| Formula | Space group | Case | Functional | Remark | Result | experimental value |
|---|---|---|---|---|---|---|
| α-ZnMoO4 | - | - | revPBE+D3 | D3 may have made this false | atomic volume 14 Å^3/atom | volume 14.27 Å³/atom (diffraction) |
| rhombohedral CsGeBr3 | R3m | lattice parameters and atomic positions from r2SCAN+rVV10 | QSGW with the vertex | - | calculated minimum direct band gap 2.41 eV | - |
| Cs2ZnGe3Te8 | P2_12_12_1 | lattice parameters and atomic positions from r2SCAN+rVV10 | G0W0 from HSE06 | - | calculated bandgap 1.6 eV | band gap 1.07 eV (orthorhombic) |
| TaNi3 | P21/m | - | r²SCAN+D3 | - | net magnetic moment μ 0.0 μB/atom | - |
| LaOs2 | P6_3/mmc | - | optB88-vdW | - | ΔH_f -0.1 eV per atom | - |
| Ni3S2 | R32 | - | OFR2 | - | ΔH_f -0.4 eV per atom | formation enthalpy -216.3 kJ/mol (hexagonal, 298 K) |
| KV4O10 | Cmcm | - | HSE06+D3 | - | atomic volume 13 Å^3/atom | volume 13.26 Å³/atom (diffraction) |
| CuHg(SeO3)2 | P21/c | - | r2SCAN | - | calculated minimum direct band gap 1.71 eV | - |
| CdCl2-type CoCl2 | R-3m | - | HSEsol | - | calculated minimum direct band gap 4.03 eV | optical gap 3.35 eV (single crystal, charge-transfer absorption edge) |
| PbTaSe2 | P-6m2 | - | PBE0 | - | net magnetic moment μ 0.0 μB/atom | - |
| CaIrO3 | Cmcm | - | rVV10 | - | a-axis length 3.220 Å; b lattice parameter 9.884 Å; c-axis lattice parameter 7.370 Å | a = 3.146, b = 9.864, c = 7.299 Å (powder X-ray diffraction, on the paper's own axes) |
| CsOs2O6 | Fd-3m | - | vdW-DF3-opt2 | - | spin magnetic moment of Os 0.00 μB | - |
| K2Si2O5 | Cc | - | RPBE | it relaxed far from the starting structure | calculated minimum direct band gap 4.34 eV | - |
| xenotime YPO4 | I4_1/amd | - | r²SCAN0 | - | a-axis length 6.871 Å; c-axis lattice parameter 5.997 Å | a = 6.89, c = 6.04 Å (xenotime, natural mineral) |
| mullite-type Bi2Fe4O9 | - | structure optimized with r2SCAN+U | CAM-B3LYP | - | calculated minimum direct band gap 6.68 eV | Bi2Fe4O9 (Pbam): smallest direct gap 2.8 eV (film, optical) |
| 2-MnP4 | - | r2SCAN-optimized structure | r²SCANh | - | calculated bandgap 1.3 eV | MnP4 (monoclinic 8-layer (8L), C2/c): band gap 0.28 eV (single crystal, thermal gap, twice the resistivity activation energy, resistivity vs temperature) |
| Rb(H2SeO3)(HSeO3) | P212121 | - | PBEsol | - | atomic volume 14 Å^3/atom | volume 13.84 Å³/atom (diffraction) |
| hexagonal close-packed Re | - | - | PBE0 | - | a-axis length 2.750 Å; c-axis lattice parameter 4.445 Å | a = 2.76 Å (hexagonal) |
| MnBr2 | P-3m1 | - | RPBE | - | atomic volume 36 Å^3/atom | - |
| pyrite-type OsS2 | Pa-3 | - | r2SCAN | - | a-axis length 5.640 Å | a = 5.62 Å (erlichmanite, approximate value) |
| trippkeite CuAs2O4 | - | - | r²SCAN+D4 | the highest polar mode's | TO phonon wavenumber at the Brillouin zone centre 752 cm^-1 | - |
| HgCl2 | Pnma | - | optB88-vdW | - | ΔH_f -0.8 eV per atom | formation enthalpy -224.3 kJ/mol (298.15 K) |
| Heusler Ni2VSn | - | - | r²SCAN+D4 | - | atomic volume 14 Å^3/atom | volume 13.74 Å³/atom (diffraction) |
| hexagonal Ce2O3 | - | - | r²SCANh | - | spin magnetic moment of Ce 0.92 μB | - |
| Sr | Fm-3m | - | RPBE | - | net magnetic moment μ 0.1 μB/atom | - |
| NaSb | P2_1/c | - | rev-vdW-DF2 | - | atomic volume 30 Å^3/atom | volume 29.80 Å³/atom (diffraction) |
| CsCl-type MgAg | - | - | PBEsol, Reuss's bound at 300 K, on the crystal relaxed again in that | - | bulk modulus K 67 GPa | bulk modulus 68.6 GPa (beta', single crystal, 77 K, from single-crystal elastic constants) |
| Na2Te | Fm-3m | - | r²SCAN0 | - | calculated minimum direct band gap 3.85 eV | - |
| beta-K2SO4-type Tl2SeO4 | - | - | revTPSS | it relaxed far from the starting structure | calculated minimum direct band gap 3.41 eV | - |
| jeppeite (K2Ti6O13) | C2/m | r2SCAN-optimized structure | an optimally tuned hybrid | - | calculated bandgap 4.8 eV | band gap 3.5 eV (powder) |
| Na2O2 | P-62m | - | PBEsol | - | ΔH_f -1.1 eV per atom | formation enthalpy -510.9 kJ/mol (298 K) |
| Cr2GaC | P63/mmc | - | LDA | - | bulk modulus K 217 GPa | bulk modulus 188 GPa (powder, synchrotron XRD in a diamond anvil cell to 50 GPa) |